First-principles data

Formula & Space group & Case & Method & Remark & Result & experimental value \\
\hline
YGe2NbO8 & I-4 & - & HSE06@PBE & - & theoretical widest gap in the density of states around E$_{F}$ 4.918 eV; theoretical E$_{gap}$ (HOMO-LUMO) 4.918 eV & - \\
HfSiC$_{2}$ & Cm, No. 8 & -1.5% biaxial strain in the (11$\bar{2}$0) plane, indexed on the ordered cell & PBEsol0 & - & theoretical widest gap in the density of states around E$_{F}$ 2.078 eV; theoretical E$_{gap}$ (HOMO-LUMO) 2.078 eV & - \\
MoWSe$_{2}$S$_{2}$ & P3m1, No. 156 & $\mathrm{As_{Se}}$ center (next to 3 W), 1 in every 8 substituted & PBE+D3(BJ) & - & theoretical widest gap in the density of states around E$_{F}$ 0.487 eV; theoretical E$_{gap}$ (HOMO-LUMO) 0.000 eV & MoWSe2S2 (alloy, P63/mmc): optical gap 1.74 eV (nanostructure, UV-Vis absorbance) \\
ordered Ge$_{0.25}$Si$_{0.75}$O$_{2}$ & Cmmm, No. 65 & $\mathrm{V_{Si}}^{0}$ center (site 1 of 2), supercell of 24 atoms & r²SCAN0 & - & theoretical widest gap in the density of states around E$_{F}$ 3.457 eV; theoretical E$_{gap}$ (HOMO-LUMO) 1.891 eV; cell spin magnetic moment 4 Bohr magnetons; max. atomic spin moment m$_{s}$ 0.704 Bohr magnetons & - \\
B$_{2}$SbAs & P$\bar{4}$m2, No. 115 & $\mathrm{Sn_{Sb}}$ center, 1 in every 8 substituted & PBE+D3(BJ) & - & theoretical widest gap in the density of states around E$_{F}$ 0.815 eV; theoretical E$_{gap}$ (HOMO-LUMO) 0.000 eV & - \\
ordered Mg$_{0.8}$Cd$_{0.2}$S & Cm, No. 8 & $\mathrm{V_{S}}^{0}$ center (site 3 of 5), supercell of 30 atoms & HSE06@PBE & - & theoretical widest gap in the density of states around E$_{F}$ 1.984 eV; theoretical E$_{gap}$ (HOMO-LUMO) 1.984 eV & - \\
YLaO$_{3}$ & R32, No. 155 & $\mathrm{V_{O}}^{0}$ center (site 1 of 2), supercell of 40 atoms & r2SCAN & - & theoretical widest gap in the density of states around E$_{F}$ 3.255 eV; theoretical E$_{gap}$ (HOMO-LUMO) 0.993 eV & - \\
A-type Y$_{2}$O$_{3}$ & P$\bar{3}$m1, No. 164 & - & optB86b-vdW & - & theoretical widest gap in the density of states around E$_{F}$ 4.133 eV; theoretical E$_{gap}$ (HOMO-LUMO) 4.133 eV & Y2O3 (cubic, Ia-3): band gap 5.6 eV \\
Al$_{2}$GaSb$_{3}$ & P3m1, No. 156 & $\mathrm{Si_{Ga}}$ center (site 1 of 2), 1 in every 6 substituted & r2SCAN & - & theoretical widest gap in the density of states around E$_{F}$ 0.420 eV; theoretical E$_{gap}$ (HOMO-LUMO) 0.000 eV & - \\
1T-HfS2 & P-3m1 & neutral S vacancy, under +3% of biaxial strain in the (0001) plane, 27-atom cell & vdW-DF-C09 & - & theoretical widest gap in the density of states around E$_{F}$ 1.116 eV; theoretical E$_{gap}$ (HOMO-LUMO) 0.000 eV & undoped HfS2 (1T layered, P-3m1): band gap 2.0 eV \\
ordered Sn$_{0.5}$Ge$_{0.5}$O$_{2}$ & Cmmm, No. 65 & - & RPBE & - & theoretical widest gap in the density of states around E$_{F}$ 0.508 eV; theoretical E$_{gap}$ (HOMO-LUMO) 0.508 eV & - \\
Sc$_{3}$LaN$_{4}$ & Cmmm, No. 65 & $\mathrm{V_{N}}^{0}$ center (next to 2 La and 4 Sc), supercell of 32 atoms & HSE06 & doubtful: the moment doesn't fit the electron count, so bands are partly filled on this k-mesh & theoretical widest gap in the density of states around E$_{F}$ 0.769 eV; theoretical E$_{gap}$ (HOMO-LUMO) 0.000 eV; cell spin magnetic moment 1.25 Bohr magnetons; max. atomic spin moment m$_{s}$ 0.043 Bohr magnetons & - \\